First-principles data

At the r2SCAN+U level, Mn3As2O8 in P21/c, no. 14 shows a mean atomic volume of 13 A^3/atom. Experimentally, it has a volume of 13.01 Å³/atom (293 K, diffraction).
According to r2SCAN, Co in Fm-3m (no spin) has a mean atomic volume of 10 A^3/atom. Measurements on Co (Fm-3m) find a volume of 11.13 Å³/atom (291 K, diffraction).
At the r2SCAN level, the lutetium magnesium chromium sulfide LuMg2Cr3S8 in R-3m, no. 166 shows a mean atomic volume of 20 A^3/atom.
According to r2SCAN+rVV10, AgMg2GaTe4 in I-4 has a mean atomic volume of 32 A^3/atom.